Calculated properties

| Formula | Space group | Case | Functional | Remark | Result | expt. |
|---|---|---|---|---|---|---|
| Y4SnPTe2 | P2/m | - | SevenNet-0 (machine-learned potential) | - | incompressibility 63 GPa | - |
| full-Heusler GaMnCo2 | - | -2.4% uniaxial strain along [110] | MGGAC | - | total magnetic moment per atom 1.10 μ_B/atom | unstrained GaMnCo2 (L21 full Heusler, Fm-3m): saturation moment per atom 1 μB (single crystal, SQUID magnetometry) |
| rhombohedral CuCoLa2O6 | R-3 | - | PBEsol | - | density of states N(E) averaged over approximately EF ± 0.2 eV 0.600 states/eV per atom; spin polarisation of the electronic states near the Fermi level -91.85 %; highest spin magnetic moment among all atomic sites 0.871 Bohr magnetons | - |
| triclinic AlPdAg5 | P1 | at 12 GPa | optPBE-vdW | - | density of states N(E) averaged over approximately EF ± 0.2 eV 0.292 states/eV per atom | - |
| orthorhombic NbTi3O8 | Cmmm | - | MGGAC | - | total magnetic moment per atom 0.08 μ_B/atom | - |
| rhombohedral In2Sc2YN5 | R3m | +1% uniaxial strain along [0001] | r2SCAN | - | average transverse strain -0.190 % | - |
| In3Ga4BSb8 | P3m1 | -2.4% uniaxial strain along [11-20] | r2SCAN | - | average transverse strain 0.562 % | - |
| rhombohedral GaCo3Ti2 | R-3m | - | PBEsol | - | ΔHf -0.41 eV per atom | - |
| L10 FeNi | - | +0.75% uniaxial strain along [110] | PBEsol | without LO-TO splitting | highest optical phonon frequency at Γ 301 cm⁻¹ | - |
| Gd2B3C2 | Cmmm | -0.75% uniaxial strain along [001] | r2SCAN | - | density of states N(E) averaged over approximately EF ± 0.2 eV 0.262 states/eV per atom; spin polarisation of the electronic states near the Fermi level 6.15 %; highest spin magnetic moment among all atomic sites 6.832 Bohr magnetons | - |
| hexagonal InNi3 | - | +4.5% biaxial strain in the (0001) plane | PBEsol | - | strain component in the direction normal to (0001) -3.380 % | - |
| TlGaSeTe | P-6m2 | -1.5% biaxial strain in the (0001) plane | rev-vdW-DF2 | - | E(ε) − E(0) 1.552 meV per atom; average in-plane normal stress (+ tensile, − compressive) -0.330 GPa | - |